Compound & Symmetry & Case & Method & V/N [Å3/atom] & experimental value \\
\hline
AgS$_2$Y & C2 & - & r²SCAN & 22.2 & - \\
BrCl$_2$Rb & R-3m & - & PBEsol & 29.5 & - \\
Hf$_3$S$_3$Se$_2$Te & P3m1 & - & vdW-DF3-opt2 & 24.0 & - \\
Ag$_2$I$_4$Te & I4/m & ε$_{biax}$ = +1.6% in the (100) plane & PBEsol & 35.5 & - \\
C$_5$Si$_4$Sn & P3m1 & - & GFN1-xTB (tight binding) & 11.7 & - \\
C$_4$Ta$_3$Zr & I4/mmm & - & AM05 & 11.3 & - \\
AgTa$_3$ & Pm-3n & - & LDA & 16.9 & - \\
A15 AuTa$_3$ & - & ε$_{biax}$ = -0.5% in the (001) plane & MACE-MPA-0 (machine-learned potential) & 17.2 & unstrained AuTa3 (Pm-3n): volume 17.78 Å³/atom (diffraction) \\
MgTe$_4$Zn$_3$ & Pm & - & vdW-DF3-opt1 & 29.1 & - \\
AlCuSe$_2$ & Pm & P = 0.5 GPa & LDA & 19.7 & AlCuSe2 (I-42d) at ambient pressure: volume 21.54 Å³/atom (diffraction) \\
Al$_3$GaY$_2$Zn$_4$ & C222 & - & MACE-MPA-0 (machine-learned potential) & 18.6 & - \\
ClO$_2$SbSr & Cmcm & - & PBEsol & 18.3 & - \\
LiO & P-62m & - & r²SCAN & 8.0 & LiO (P63/mmc): volume 8.47 Å³/atom (diffraction) \\
CdMgSTe & P3m1 & - & optPBE-vdW & 30.0 & - \\
Ga2AlBP4 & Amm2 & - & r2SCAN+D4 & 17.9 & - \\
Al$_3$Pd$_2$Sr & P6/mmm & - & MS-B86bl & 19.1 & - \\